First-principles data

Within PBE+D3(BJ)-ATM, w-BN (space group P63mc) is found to have a volume per atom of 6 Å³/atom. Experimentally, BN (F-43m) has a volume of 5.91 Å³/atom (diffraction).

cubic MoCo (space group Pm-3m) was studied in r²SCAN+rVV10 (remark: not the ground state; doubtful), where its bulk modulus K equals 243 GPa.